Formula	Symmetry	System	measured	Theory	Result
α-CoV2O6	C2/m	ion: O, by: vacancy, directions: 1	-	r2SCAN+U (on a learned potential's structures, which DFT didn't relax again where its forces were small, with any size correction from that potential's own relaxations)	O vacancy migration barrier along the lowest-energy path 1.38 eV
chalcopyrite CuInS2	I-42d	-	band gap 1.5 eV (chalcopyrite)	an optimally tuned hybrid with spin-orbit coupling	computed bandgap 1.29 eV
ThIBr₃	C2/m	-	-	HSE06+D3	E_f -1.75 eV per atom
Al₄Ge₃O₁₂	P2₁2₁2	-	-	r2SCAN	incompressibility 175 GPa
In₁₉As₁₄Te₇	P31m	-	-	r2SCAN	net spin moment 0.00 μB/atom
Ge₄Se₃S	Pm	-	GeS0.25Se0.75 (alloy, Pnma): band gap 1.27 eV (nanostructure, diffuse reflectance)	HSE06	computed E_g (direct) 1.50 eV; computed E_g (with SOC) 1.48 eV
Ti₂V₃B₂N₃	Cmmm	-	-	r2SCAN	mean atomic volume 9.2 Å³/atom
MgNiMn₃O₈	R-3m	-	-	r2SCAN+U	E_f -1.94 eV per atom